Simulation summary

HSE06 predicts that SrHfN2 in P4/nmm has a theoretical energy band gap of 2.60 eV.
HSE06 predicts that FeCo2AuN in P4/mmm has a theoretical energy band gap of 0.00 eV.
r²SCAN gives RbZn4As3 in R-3m a theoretical energy band gap of 0.29 eV. Experimentally, RbZn4As3 (P4/mmm) has a band gap of 0.58 eV (polycrystal, Arrhenius fit of intrinsic resistivity above 595 K).
r²SCAN predicts that Pt2PoO4 in I41/a has a theoretical energy band gap of 0.00 eV.
r²SCAN gives Zr6MnFe5 in Immm a theoretical energy band gap of 0.00 eV.
HSE06 gives double perovskite K2NaAlH6 a theoretical energy band gap of 3.49 eV.
HSE06 predicts that Ba2GaTiSe5 in Cmc21 has a theoretical energy band gap of 1.77 eV.
r²SCAN gives YTiAs in P4/nmm a theoretical energy band gap of 0.00 eV.
HSE06 predicts that ScZn3P3 in P63/mmc has a theoretical energy band gap of 0.76 eV.
r2SCAN+rVV10 predicts that BaEuMgTe3 in Cmcm has a theoretical energy band gap of 0.00 eV.
HSE06 gives MgHgS2 in P3m1 a theoretical energy band gap of 1.73 eV.
HSE06 gives Ca3Cu2O4Cl2 in I4/mmm a theoretical energy band gap of 2.72 eV. When it is measured, the band gap is 1.4 eV (single crystal, 77 K, scanning tunnelling spectroscopy).
HSE06 predicts that CsCuZnSe2 in Cmme has a theoretical energy band gap of 3.04 eV.
HSE06 predicts that Mg5TeSe4 in I-4m2 has a theoretical energy band gap of 2.81 eV.
HSE06 gives Cs4OsO6 in R-3c a theoretical energy band gap of 2.79 eV.
HSE06 gives Ba2CuZnO4 in P4/mmm a theoretical energy band gap of 2.22 eV.